Simulation summary

DFT-PBEsol gives Ta2VCN2 (space group Pm) a formation energy of -0.88 eV/atom. In experiments on Ca2Nb2O7 (P21), the formation enthalpy is -3346 kJ/mol (298.15 K). BEEF-vdW predicts that calcium pyroniobate (space group Cmc2_1) (remark: doubtful: it includes the strain energy of another functional's geometry) has a formation energy of -3.00 eV/atom.